First-principles data

At the SevenNet-0 (machine-learned potential) level, triclinic ordered Zn₀.₅Cd₀.₅Se₀.₂₅S₀.₇₅ (space group P1, no. 1) (remark: without LO-TO splitting) shows a highest optical phonon frequency at Γ of 292 1/cm.
According to vdW-DF2, cubic GaBeB (space group F4̄3m, no. 216) has a heat of formation of 0.35 eV atom⁻¹.
According to HSE06, trigonal Sc₃Cu₃SeS₅ (space group P31m, no. 157) (keeping the Cu₃Al₃SeS₅ lattice) has a theoretical energy gap of 1.00 eV.
According to AM05, rhombohedral CGeSi₆ (space group R3m, no. 160) has a heat of formation of 0.21 eV atom⁻¹.
According to r2SCAN, tetragonal AlB₄N₅ (space group I4̄, no. 82) has a heat of formation of -1.24 eV atom⁻¹.
According to r2SCAN, orthorhombic MoCr₂Nb₂Ta (space group Cmmm, no. 65) (+2.4% isotropic strain within the (010) plane) has a longest center-to-vertex distance in the Ta coordination polyhedron of 3.246 Å and a strain component in the direction normal to (010) of -2.512 %.
According to PET-MAD-S 1.6 (machine-learned potential), monoclinic Cd₂Pt₃ (space group C2/m, no. 12) has a maximum phonon frequency at Γ (simulation cell) of 196.0 1/cm.
At the r2SCAN level, tetragonal HfPd₂Ge₂ (space group I4/mmm, no. 139) shows a DOS within ~0.2 eV of EF of 0.466 states/eV per atom.
At the PBEsol level, monoclinic WCaO₄ (space group P2/c, no. 13) (+1.6% isotropic strain within the (100) plane) shows a low-frequency dielectric constant of 14.3. In the lab, unstrained WCaO4 (I41/a) shows a static permittivity of 10 (ceramic, microwave frequency).
According to PET-OMat-S (machine-learned potential), La2AuSi3 (space group P-6m2) has a lowest zone-center optical phonon frequency (negative if imaginary) of 76.74 1/cm.
According to r2SCAN, tetragonal NiIrW₂ (space group P4/mmm, no. 123) has a volumetric mass density of 18.21 g/cc, a mean nearest-neighbor separation of 2.669 Å, an a-axis length of 2.723 Å, a c-axis lattice parameter of 7.608 Å and a ⟨dNN⟩ (Ni site, 12-fold coordination) of 2.675 Å.
According to rVV10, beta-GaSe (space group P63/mmc) (+1.5% uniaxial strain along [1-100]) (remark: without LO-TO splitting) has a highest optical phonon frequency at Γ of 286 1/cm. In the lab, unstrained GaSe (hexagonal layered (beta), P63/mmc) shows a highest zone-centre phonon of 306.4 cm⁻¹ (single crystal, Raman scattering).
At the r2SCAN level, scheelite-type W₂BiNaO₈ (space group I4̄, no. 82) shows a volume per atom of 13.2 Å³ per atom.
According to r2SCAN, ZrRhPdAu (space group Pmmm) has a heat of formation of -0.76 eV atom⁻¹.
According to HSE06+D3(BJ), trigonal SnSSe (space group P3̄m1, no. 164) has a volume per atom of 23.2 Å³ per atom.
At the r2SCAN level, monoclinic ordered Zr₀.₅Ti₀.₅Si (space group P2₁/m, no. 11) shows a λ of 0.139 and a mean free path of electrons at 300 K of 14.89 nm.
At the PBEsol level, triclinic ZnScRbBr₃Cl₃ (space group P1, no. 1) shows a heat of formation of -1.71 eV atom⁻¹.
According to PBEsol, orthorhombic Sn₃Fe₆SiGe₂ (space group Immm, no. 71) has a theoretical energy gap of 0.00 eV.
According to optPBE-vdW, rhombohedral In₂Sc₂S (space group R3̄m, no. 166) has a heat of formation of -0.95 eV atom⁻¹.
At the vdW-DF3-opt2 level, Rb2SeF4Br2 (space group I4/mmm) shows a lowest zone-center optical phonon frequency (negative if imaginary) of -27.57 1/cm.
According to MACE-MPA-0 (machine-learned potential), tetragonal GaZrSc₂N (space group P4/mmm, no. 123) has a volume per atom of 17.0 Å³ per atom.
At the PBEsol level, cubic OsTaLiGe (space group F4̄3m, no. 216) shows a volume per atom of 14.1 Å³ per atom.
According to PET-OMat-S (machine-learned potential), orthorhombic ordered Cs₀.₅Rb₀.₅Na₂CuS₂ (space group Cmmm, no. 65) has a volume per atom of 28.1 Å³ per atom.
At the MS1 level, rhombohedral NaGeAs (space group R3m, no. 160) shows a theoretical energy gap of 0.76 eV.
At the MACE-MPA-0 (machine-learned potential) level, hexagonal AlTa₃B₈ (space group P6/mmm, no. 191) shows a heat of formation of -0.52 eV atom⁻¹.
At the PET-OMAD-S (machine-learned potential) level, orthorhombic AlPd₂Mg₂ (space group Immm, no. 71) (uniaxial ε_[001] = +1.5%, ε⊥ = 0) (remark: without LO-TO splitting) shows a highest optical phonon frequency at Γ of 370 1/cm.
According to PBEsol, cubic AgYCs₂Br₆ (space group Fm3̄m, no. 225) (remark: without LO-TO splitting) has a highest optical phonon frequency at Γ of 195 1/cm.
According to PBEsol, orthorhombic ordered TiPtSn₀.₇₅Si₀.₂₅ (space group Amm2, no. 38) has a heat of formation of -0.88 eV atom⁻¹.
According to PBEsol, triclinic AlTlCu₂Se₃S (space group P1, no. 1) has a transverse elastic wave velocity in the polycrystal of 2.029 km/s and a ΘD (elastic) of 241.0 K.
At the r2SCAN level, monoclinic ordered Mg₀.₂₅Zn₀.₇₅Se₀.₂₅S₀.₂₅Te₀.₅ (space group Pm, no. 6) shows a volume per atom of 25.7 Å³ per atom.
At the HSE06 level, YScGa2N4 (space group P4mm) (remark: without LO-TO splitting) shows a highest optical phonon frequency at Γ of 809 1/cm.
According to MACE-MPA-0 (machine-learned potential), hexagonal Ru₃Nb (space group P6₃/mmc, no. 194) has a lowest zone-center optical phonon frequency (negative if imaginary) of 58.31 1/cm.